First-principles data

formula  space group  functional  result  experiment
hexagonal barium silver arsenide BaAgAs  P-6m2, no. 187  r²SCAN+rVV10  gap slope with pressure 52.9 meV/GPa; calculated gap slope with log volume -2.74 eV; calculated least direct gap slope with log volume -2.92 eV; hydrostatic bulk modulus 51.8 GPa  -
monoclinic strontium tungsten oxide Sr3WO6  C2/m, no. 12  r2SCAN  gap slope with pressure 12.7 meV/GPa; calculated gap slope with log volume -1.44 eV; calculated least direct gap slope with log volume -2.53 eV; hydrostatic bulk modulus 114 GPa  -
NiGaO3  P-1  r²SCAN+U  gap slope with pressure 6.2 meV/GPa; calculated gap slope with log volume -1.30 eV; calculated least direct gap slope with log volume -0.75 eV; log moment slope with log volume 1.44; hydrostatic bulk modulus 208 GPa  -
monoclinic strontium tin vanadium oxide SrSnVO5  C2/c, no. 15  r²SCAN+U  gap slope with pressure 8.9 meV/GPa; calculated gap slope with log volume -0.94 eV; calculated least direct gap slope with log volume -1.42 eV; log moment slope with log volume 0.10; hydrostatic bulk modulus 105 GPa  -
monoclinic calcium silver cobalt fluoride CaAg2CoF6  P2_1/c, no. 14  r²SCAN+U  gap slope with pressure 1.7 meV/GPa; calculated gap slope with log volume -0.14 eV; calculated least direct gap slope with log volume -0.25 eV; log moment slope with log volume -0.01; hydrostatic bulk modulus 82.7 GPa  -
tetragonal lanthanum yttrium copper oxide La3YCu2O8  P4mm, no. 99  r2SCAN  gap slope with pressure 1.0 meV/GPa; calculated gap slope with log volume -0.14 eV; calculated least direct gap slope with log volume -0.12 eV; log moment slope with log volume 0.14; hydrostatic bulk modulus 142 GPa  -
orthorhombic strontium copper sulfide SrCu4S3  Cmcm, no. 63  r2SCAN  gap slope with pressure -43.7 meV/GPa; calculated gap slope with log volume 3.12 eV; calculated least direct gap slope with log volume 2.20 eV; hydrostatic bulk modulus 71.5 GPa  -
MgIn2Se2S2  R-3m  r²SCAN+rVV10  gap slope with pressure 49.1 meV/GPa; calculated gap slope with log volume -1.64 eV; calculated least direct gap slope with log volume -1.60 eV; hydrostatic bulk modulus 33.4 GPa  -
monoclinic strontium manganese oxide Sr4Mn2O7  P2_1/c, no. 14  r²SCAN+U  gap slope with pressure 13.2 meV/GPa; calculated gap slope with log volume -1.39 eV; calculated least direct gap slope with log volume -1.32 eV; log moment slope with log volume 0.21; hydrostatic bulk modulus 105 GPa  -
orthorhombic CrHPO3·2H2O  P2_12_12_1, no. 19  r²SCAN+U  gap slope with pressure -24.6 meV/GPa; calculated gap slope with log volume 1.16 eV; calculated least direct gap slope with log volume 1.13 eV; log moment slope with log volume 0.05; hydrostatic bulk modulus 46.9 GPa  -
TiOBr  Pmmn  r²SCAN+U+rVV10  gap slope with pressure -12.4 meV/GPa; calculated gap slope with log volume 0.38 eV; calculated least direct gap slope with log volume 0.23 eV; log moment slope with log volume 0.08; hydrostatic bulk modulus 31.0 GPa  bulk modulus 33.7 GPa (orthorhombic layered oxyhalide, ambient-pressure phase, 300 K, synchrotron x-ray powder diffraction)
orthorhombic hafnium zirconium nitride Hf2ZrN4  Cmcm, no. 63  r2SCAN  gap slope with pressure -12.3 meV/GPa; calculated gap slope with log volume 2.99 eV; calculated least direct gap slope with log volume 3.09 eV; hydrostatic bulk modulus 243 GPa  -